Calculated properties

We ran GFN1-xTB (tight binding) on Mo3SnS4Se4 (Pmm2) (remark: doubtful: it relaxed to a cell whose proportions differ from the given one's by over 8%) and found that its N(E) within ~0.4 eV of EF is 0.288 states/eV per atom, its modulus of rigidity (Hill average) is 16.88 GPa and its isotropic Young's modulus in the Voigt–Reuss–Hill (VRH) scheme is 45.47 GPa.

When LiAg2Pb (Fm-3m) (at the lattice parameters of LiAg2Sn) is calculated with GGA-PBE, the mean distance to the closest neighbouring atom is 2.894 Å and the average Pb-site bond length (8 nearest neighbors) is 2.894 Å.

Measurements on LaCl3 (P63/m) at ambient pressure find a = 7.478, c = 4.375 Å and a density of 3.8 g/cm³. We ran r²SCAN on hexagonal LaCl3 (under 8 GPa pressure) and found that its cell parameter a is 6.952 Å, its unit cell dimension c is 4.355 Å, its density ρ is 4.469 g/cm^3, its mean distance to the closest neighbouring atom is 2.820 Å, its shortest center-to-vertex distance in the Cl coordination polyhedron is 2.820 Å and its distance from chlorine to the furthest atom in its first coordination sphere is 2.899 Å.

Experiment gives unstrained LiOH (tetragonal, P4/nmm) a = 3.56, c = 4.34 Å and a density of 1.46 g/cm³ (298 K). When LiOH (P4/nmm) (under biaxial strain of +2% in the (001) plane) is calculated with PBE+D3(BJ), the cell parameter a is 3.576 Å, the density ρ is 1.569 g/cm^3, the mean distance to the closest neighbouring atom is 1.301 Å and the perpendicular strain ε⊥ along the (001) normal is -2.521 %.

When an atomically thin sheet of HfSeTe (in-plane εxx = εyy = +3.6%) is calculated with GGA-PBE, the valence band maximum below the vacuum level is 5.03 eV.

When Zn6S3SeTe2 (P3m1) (under biaxial strain of -0.8% in the (0001) plane) is calculated with GGA-PBEsol, the strain energy Es is 1.388 meV per atom and the half-trace of the in-plane stress tensor (compression negative) is -1.052 GPa.

We ran GGA-PBEsol on ordered In0.5Al1.5O3 (Cm) (under biaxial strain of -0.8% in the (001) plane) and found that its distance from indium to the furthest atom in its first coordination sphere is 2.092 Å and its perpendicular strain ε⊥ along the (001) normal is 0.745 %.

When GeBiSbS4 (I-4m2) is calculated with WC, the calculated VBM–CBM gap is 0.00 eV.

When AlB3N3P (P3m1) is calculated with PBE+D3(BJ), the CBM effective mass is 0.42 m₀.

When FeNi (alloy, Fm-3m) is measured, the saturation moment per atom is 1.64 μB (magnetic induction). When tetrataenite (FeNi) is calculated with GGA-PBEsol, the net magnetization is 1.60 μ_B/atom.

We ran GGA-PBEsol on Na2CaSnO4 (C2/m) (under biaxial strain of -1.6% in the (010) plane) and found that its cell parameter a is 10.95 Å, its b-axis lattice constant is 3.279 Å, its unit cell dimension c is 5.633 Å, its density ρ is 4.483 g/cm^3, its mean distance to the closest neighbouring atom is 2.186 Å and its shortest center-to-vertex distance in the O coordination polyhedron is 2.059 Å.

We ran GGA-PBE on Na2TaNbP4 (C2/m) and found that its N(E) within ~0.2 eV of EF is 0.348 states/eV per atom.

We ran vdW-DF-C09 on AsGaSe2Te (R3m) (at the lattice parameters of SbGaSe2Te) and found that its calculated minimum direct band gap is 0.419 eV.

We ran LAK on Ho2O2Te (P-3m1) and found that its largest atomic spin magnetic moment is 3.813 Bohr magnetons.

When Sn2Si3Ge5 (R3m) (-0.75% uniaxial strain along [0001]) is calculated with PET-OMAD-S (machine-learned potential), the strain energy Es is 0.410 meV per atom and the longitudinal stress in uniaxial tension (+) or compression (−) is -0.744 GPa.

Experimentally, PtFe (P4/mmm) has an ordered moment of 2.8 μB (for Fe, by neutron diffraction, on a bulk sample). When L10 PtFe (P4/mmm) is calculated with TPSS, the N(E) within ~0.4 eV of EF is 0.920 states/eV per atom and the largest atomic spin magnetic moment is 2.963 Bohr magnetons.

We ran GGA-PBEsol on ordered Sc0.5Al0.5N (Fd-3m) and found that its E_form is -1.66 eV atom⁻¹.

We ran PET-OMat-S+D3(BJ) (machine-learned potential) on InGaAlN3 (Cm) and found that its E_form is -0.65 eV atom⁻¹.

We ran GGA-PBE on Fe3NiSi (P213) and found that its volume per atom is 11.3 Å³/atom.

We ran GGA-PBE on O3-type NaRuO2 (under uniaxial strain of -4.5% in the [0001] direction) and found that its largest atomic spin magnetic moment is 0.795 Bohr magnetons, its strain energy Es is 7.540 meV per atom and its longitudinal stress in uniaxial tension (+) or compression (−) is -4.124 GPa.

When Cr3C2N (P-62m) (under biaxial strain of -1.6% in the (0001) plane) is calculated with GGA-PBE (remark: doubtful), the cell parameter a is 4.603 Å, the unit cell dimension c is 2.612 Å, the density ρ is 6.721 g/cm^3, the mean distance to the closest neighbouring atom is 2.011 Å, the shortest center-to-vertex distance in the Cr coordination polyhedron is 2.008 Å and the distance from chromium to the furthest atom in its first coordination sphere is 2.019 Å.

We ran PET-MAD-S 1.6 (machine-learned potential) on ZrNbN2 (P3m1) and found that its E_form is -1.25 eV atom⁻¹.

When Zr2Nb2Si3Ge (Pm) is calculated with PET-MAD-S 1.6 (machine-learned potential), the lowest zone-center optical phonon frequency (negative if imaginary) is 125.7 cm^-1.

We ran r2SCAN+D4 on GaB7N8 (Imm2) and found that its calculated minimum direct band gap is 2.207 eV.

We ran PET-OMat-S (machine-learned potential) on Al2GaSb2As (P3m1) and found that its volume per atom is 28.2 Å³/atom.

Measurements on Sb2Se3 (orthorhombic, Pnma) find a density of 5.81 g/cm³ (298 K). When Sb2Se3 (C2/m) is calculated with r2SCAN+D3(BJ), the density ρ is 5.676 g/cm^3, the mean distance to the closest neighbouring atom is 2.620 Å, the cell parameter a is 14.69 Å, the b-axis lattice constant is 3.954 Å, the unit cell dimension c is 9.740 Å and the β (conventional cell) is 96.22 °.

We ran r²SCAN on NbIrAl2 (I-4m2) and found that its volume per atom is 15.3 Å³/atom.

When PbSnPAs (R3m) is calculated with GGA-PBE, the E_form is 0.15 eV atom⁻¹.

We ran GGA-PBE on Sr2LaNbO6 (Amm2) and found that its calculated minimum direct band gap is 2.256 eV.

We ran GGA-PBEsol on VW2CN2 (Cm) and found that its N(E) within ~0.2 eV of EF is 0.339 states/eV per atom.

When an atomically thin sheet of NbS2 is calculated with PBE+SOC, the calculated VBM–CBM gap is 0.00 eV.

When PdNiZn2 (P4/mmm) (under uniaxial strain of -1.6% in the [110] direction) is calculated with GGA-PBE, the volume per atom is 13.3 Å³/atom.